Simulation summary

Compound, Symmetry, Method, Average volume per atom [A^3/atom], measured
hcp Zn, P6₃/mmc, r2SCAN+rVV10, 14.2, volume = 15.21 Å³/atom (diffraction)